## Pd6AlSb [Amm2, orthorhombic]
optB88-vdW results
remark: doubtful: it includes the strain energy of another functional's geometry
formation energy per atom: -0.38 eV per atom

## C7H7ClO4 [P-1]
rVV10 results
min. optical phonon freq. at Γ (imag. as negative): 40.06 1/cm

## Pb3HfMn2O9 [P-3m1]
rSCAN results
magnetic moment: 0.00 μ_B/atom

## CoSnF6 [I4/m, tetragonal], FM spin arrangement
r2SCAN meta-GGA results
average volume per atom: 15.0 Å^3/atom
experiment: CoSnF6 (R-3): volume 13.65 Å³/atom (diffraction)

## ScAl2B6 [P6/mmm, hexagonal]
DFT (PBEsol) results
reflectivity R(λ = 589 nm): 43.46 %
index of refraction at 589 nm: 3.062
extinction coefficient k at 589 nm: 2.272
index of refraction at 193 nm: 2.175
extinction coefficient k at 193 nm: 2.719

## Ta2Nb3Hg [Cmmm, orthorhombic]
r2SCAN meta-GGA results
density ρ: 12.77 g/cm3
average distance from each atom to its closest neighbor: 2.822 Å
unit cell dimension a: 4.670 Å
b: 13.58 Å
length of lattice vector c: 3.450 Å
average distance from the Hg site to its 14 nearest neighbors: 3.078 Å

## Pd2Pt6Ga [Imm2, orthorhombic]
PET-MAD-S 1.6 (machine-learned potential) results
average volume per atom: 15.1 Å^3/atom

## C4H10Br2CuN10 [P-1, triclinic]
HSE06+D3(BJ) results
magnetic moment: 0.04 μ_B/atom

## RbV2S2O [P4/mmm, tetragonal], keeping the CsV2S2O lattice
PBEsol+DMFT results
largest persistent d-electron local moment in the paramagnet: 2.156 μB
largest instantaneous d-shell magnetic moment: 2.503 μB

## Ga2Al5As4Bi3 [R3m, rhombohedral]
r2SCAN+SOC results
average volume per atom: 26.6 Å^3/atom

## CaPbAg4Ge2S8 [P222, orthorhombic]
r2SCAN meta-GGA results
directionally averaged hole effective mass (harmonic mean): 0.413 m0

## Y4H11F [Cm]
HSE06 hybrid DFT results
conduction-band effective mass: 0.57 m0